1T-PtS2 (space group P-3m1, No. 164) | r²SCAN+D4 | atomic volume 18.9 Å³/atom [experimental value: volume 18.26 Å³/atom (diffraction)]
silver rhenium bromide Ag2ReBr6 (space group R-3, No. 148) | r²SCAN+rVV10 | atomic volume 26.4 Å³/atom
LiAlSi2N4 (space group Pc, No. 7) | DFT-PBE | atomic volume 9.9 Å³/atom
Y2SiS (space group R-3m, No. 166) | r²SCAN+rVV10 | atomic volume 23.1 Å³/atom
barium zinc arsenide BaZnAs2 (space group Imm2, No. 44) | DFT-r2SCAN | atomic volume 25.3 Å³/atom
barium copper oxide BaCu2O4 (space group Cmmm, No. 65) | DFT-r2SCAN | atomic volume 15.7 Å³/atom
Cs2BaGe4 (space group I4/mcm) | r²SCAN+rVV10 | atomic volume 37.3 Å³/atom
Li2Ca3Si2B12 (space group I4/mmm, No. 139) | DFT-r2SCAN | atomic volume 12.5 Å³/atom
chromium vanadium oxide Cr2V3O6 (space group C2, No. 5) | r²SCAN+U | atomic volume 10.2 Å³/atom
W2B (space group I4/mcm) | DFT-PBE | atomic volume 12.4 Å³/atom [experimental value: volume 12.26 Å³/atom (diffraction)]
LiSi2B (space group C2221) | DFT-r2SCAN | atomic volume 13.1 Å³/atom
thulium aluminum silicide Tm5Al2Si (space group Cmcm, No. 63) | DFT-r2SCAN | atomic volume 24.9 Å³/atom
manganese iron vanadium telluride MnFeVTe3 (space group R3m, No. 160) | DFT-r2SCAN | atomic volume 23.3 Å³/atom
RhIrAl2 intermetallic (space group P4/mmm, No. 123) | DFT-r2SCAN | atomic volume 13.3 Å³/atom
rubidium lithium molybdenum oxide RbLiMoO4 (space group Cc, No. 9) | r²SCANh | atomic volume 18.3 Å³/atom
barium manganese titanium oxide Ba2MnTiO6 (space group R3m, No. 160) | DFT-r2SCAN | atomic volume 13.1 Å³/atom